First-principles data

- orthorhombic Hf4CN2 (space group Cmme), biaxial ε∥ = +1.6%, (001) plane: PBEsol atomic volume 13.5 A^3/atom
- tetragonal TiVO4 (space group P-421m): PBEsol atomic volume 10.0 A^3/atom
- tetragonal MgZnO2 (space group P-4m2), biaxial ε∥ = -1.5%, (001) plane: PBE atomic volume 12.2 A^3/atom
- trigonal Ru5Co (space group P-3m1): SevenNet-l3i5 (machine-learned potential) atomic volume 13.5 A^3/atom
- HfSnS4 (space group P2/m): PET-MAD-S 1.6+D3(BJ) (machine-learned potential) atomic volume 22.7 A^3/atom
- KBe2BO3F2 (space group R32): r2SCAN atomic volume 11.6 A^3/atom [lab value: volume 11.78 Å³/atom (diffraction)]
- NiRu3Al3 (space group Cm): PBEsol atomic volume 13.0 A^3/atom
- trigonal In3GaSe2S2 (space group P3m1), biaxial ε∥ = +1.5%, (0001) plane: MACE-MPA-0+D3(BJ) (machine-learned potential) atomic volume 27.8 A^3/atom
- WMoS2Se2 (space group P-6m2): r2SCAN+D3(BJ) atomic volume 19.2 A^3/atom
- orthorhombic Cd5ZnP2BiAs (space group Amm2), biaxial ε∥ = +3%, (001) plane: MACE-MPA-0 (machine-learned potential) atomic volume 28.4 A^3/atom
- tetragonal Mg2GaVP4 (space group I-4), biaxial ε∥ = +1%, (100) plane: r2SCAN+D3(BJ)-ATM atomic volume 21.9 A^3/atom
- orthorhombic In2AlGaAs3Sb (space group Amm2), Amm2-type order, 50% pairs of dissimilar atoms: PET-MAD-S 1.6 (machine-learned potential) atomic volume 27.1 A^3/atom
- trigonal Al8Se5S3 (space group P3m1): r2SCAN+D3(BJ) atomic volume 23.7 A^3/atom
- TaW (space group R-3m): PET-OMat-S (machine-learned potential) atomic volume 17.6 A^3/atom
- tetragonal TaVN (space group P4/nmm): PBE atomic volume 11.7 A^3/atom
- 19H-SiC (space group P3m1), +2.25% biaxial strain in the (11-20) plane: r2SCAN atomic volume 10.7 A^3/atom [lab value: unstrained SiC (P3m1): volume 10.34 Å³/atom (diffraction)]
- MoAl2 (space group P4/mmm), +1.5% biaxial strain in the (001) plane: PBEsol atomic volume 19.1 A^3/atom
- tetragonal niobium pentoxide (Nb2O5) (space group I4/mmm): SevenNet-l3i5+D3(BJ) (machine-learned potential) atomic volume 19.5 A^3/atom [lab value: Nb2O5 (C2/c): volume 11.91 Å³/atom (diffraction)]
- orthorhombic TiTaSiGe (space group Pmmm): WC atomic volume 15.6 A^3/atom
- trigonal SnPb5C4Ge2 (space group P3m1), at a pressure of 0.5 GPa: MACE-MPA-0 (machine-learned potential) atomic volume 21.8 A^3/atom
- orthorhombic SrCu2O3 (space group Cmmm): SevenNet-l3i5 (machine-learned potential) atomic volume 13.6 A^3/atom
- InGaAlSb3 (space group P3m1), +2.4% uniaxial strain along [11-20]: PBE atomic volume 33.0 A^3/atom
- orthorhombic Zr3TiN4 (space group Pmmm), biaxial ε∥ = +0.8%, (010) plane: PBE atomic volume 11.7 A^3/atom
- tetragonal Cu2ZnO4 (space group I41/amd), biaxial ε∥ = +1%, (110) plane: PBE atomic volume 11.8 A^3/atom